First-principles data

| Formula | Symmetry | System | expt. | Theory | Remark | Result |
|---|---|---|---|---|---|---|
| (010) ordered Sc0.75In0.25N surface | P21/m | 4.9 Å film | - | SCAN | - | ionisation energy 3.8 eV |
| ordered InGa0.5Al0.5O3 | R3 | v_O^{0} (site 2 of 2), 40-atom cell, from the pure elements | - | GGA-PBEsol | - | E_f 4.6 eV |
| (11-20) HfIn2MgO6 surface | P-3m1 | 5.2 Å film | - | PET-OMAD-S (machine-learned potential) | - | E_surf 1.0 J/m^2 |
| Li4ScNbN4 | P2/m | - | - | GGA-PBEsol | - | formation energy from the elements -1.1 eV per atom |
| silicon carbide (SiC) | P63/mmc | (10-10)-oriented surface, 12.4 Å film | SiC (hexagonal, P63mc): mean surface energy 3 J/m² | GGA-PBE | doubtful: it includes the strain energy of another functional's geometry | E_surf 3.0 J/m^2 |
| α-germanium selenide | Pnma | sheet, 1 layer | - | rev-vdW-DF2 | - | cleaving energy 0.5 J/m^2 |
| ordered GeS0.5Se0.5 | Pmc21 | sheet, 2 layers | bulk GeS0.5Se0.5 (alloy, Pnma): smallest direct gap 1.38 eV (polarised absorption and photoreflectance) | r²SCAN | - | calculated smallest direct gap 1.516 eV |
| Li2ReCl6 | R-3 | sheet, 2 layers | - | DFT-LDA | - | largest on-site spin moment 2.200 μ_B |
| AsSbSTe2 | R3m | - | - | PET-MAD-S 1.6+D3(BJ) (machine-learned potential) | - | atomic volume 28 Å3/atom |
| Nb2C | Pnma | - | - | GGA-PBEsol | - | density of states N(E) averaged over approximately E_F ± 0.4 eV 0.446 states/eV per atom |
| CdK2SiSe4 | I-4 | Bi_Cd, 1 in 4 | - | RPBE | - | total magnetization of the cell 1 μ_B; largest on-site spin moment 0.463 μ_B |
| (010) CuAuCs2O2 surface | C2/m | 11.6 Å film | - | r²SCAN | - | calculated band gap E_g 1.1 eV |